Al3BN4 (P-42m), Si substituting for Al (site 2 of 2), under +2.4% of biaxial strain in the (001) plane, 1 in 12 by PBEsol -> lattice constant a 4.297 Å, lattice constant c 4.152 Å, mean distance from the doped site to its 4 nearest neighbours 1.745 Å, change in volume per atom 1.371 %
Mn (Fm-3m), Mo at a substitutional site (Mo_Mn), x_Mo = 12.5% by PBE (remark: doubtful: the cells may be in different spin or electronic states, so their differences needn't come from the stated change) -> lattice constant a 3.609 Å, mean distance from the doped site to its 12 nearest neighbours 2.552 Å, change in volume per atom 8.749 %
diamond cubic Si (Fd-3m) by r²SCAN -> lattice constant a 5.440 Å, density 2.318 g/cm³, mean distance to the nearest neighbour 2.356 Å, mean distance from Si to its 4 nearest neighbours 2.356 Å [observed: a = 5.431 Å (face-centred cubic), density = 2.33 g/cm³ (diamond type)]
MnBi2S2Te2 (R3m) by rev-vdW-DF2 -> lattice constant a 4.115 Å, lattice constant c 38.80 Å, density 6.935 g/cm³, mean distance to the nearest neighbour 2.818 Å, mean spacing of the layers 12.93 Å
Sr2NI (R-3m) by PBEsol -> lattice constant a 3.964 Å, lattice constant c 23.07 Å [observed: a = 4.005, c = 23.055 Å (150 K, diffraction)]
hexagonal WSi2 by PBE -> lattice constant a 4.618 Å, lattice constant c 6.651 Å, density 9.732 g/cm³, mean distance to the nearest neighbour 2.581 Å, shortest distance between two atoms 2.575 Å [observed: a = 4.614, c = 6.414 Å (CrSi2 type, hexagonal, 300 K), density = 10.12 g/cm³ (CrSi2 type (C40), X-ray density)]
ZrO2 (P4_2/nmc) by PBEsol -> lattice constant a 3.584 Å, lattice constant c 5.177 Å [observed: a = 3.599, c = 5.159 Å (powder X-ray diffraction)]
Mg17La2 (P63/mmc), In substituting for Mg (12-fold site), 1 in 34 by PBE -> lattice constant a 10.36 Å, lattice constant c 10.13 Å, mean distance from the doped site to its 12 nearest neighbours 3.249 Å, change in volume per atom -0.226 %
CrFeO3 (R-3) by PBEsol -> lattice constant a 4.964 Å, lattice constant c 13.52 Å
CoNiGeSi (Pmm2) by PBEsol -> lattice constant a 2.961 Å, lattice constant b 3.352 Å, lattice constant c 4.749 Å, density 7.692 g/cm³, mean distance to the nearest neighbour 2.350 Å, shortest distance between two atoms 2.326 Å
ordered ZrIn1.5Al1.5 (P-4m2) by PBE -> lattice constant a 4.303 Å, lattice constant c 8.636 Å
HfTi2N3 (I4/mmm) by PBE -> lattice constant a 3.089 Å, lattice constant c 13.14 Å, density 8.374 g/cm³, mean distance to the nearest neighbour 2.107 Å, shortest distance between two atoms 2.069 Å
cubic double perovskite Ba2CaOsO6, N dopant on an O site (N_O), x_N = 8.33% by PBE -> lattice constant a 8.458 Å, mean distance from the doped site to its nearest neighbour 1.749 Å, change in volume per atom 0.599 %
NiO (Fm-3m) by PBEsol (remark: not the ground state) -> lattice constant a 4.117 Å, density 7.108 g/cm³, mean distance to the nearest neighbour 2.059 Å, shortest distance between two atoms 2.059 Å [observed: a = 4.177 Å (undoped), density = 6.72 g/cm³ (fcc)]
rock-salt GaN by PBE -> lattice constant a 4.273 Å, density 7.128 g/cm³, mean distance to the nearest neighbour 2.137 Å, mean distance from Ga to its 6 nearest neighbours 2.137 Å [observed: GaN (P63mc): density = 6.095 g/cm³]
Ga2NP (Pmn2_1) by PBEsol -> lattice constant a 3.483 Å, lattice constant b 6.156 Å, lattice constant c 5.699 Å, density 5.013 g/cm³, mean distance to the nearest neighbour 2.054 Å, shortest distance between two atoms 1.959 Å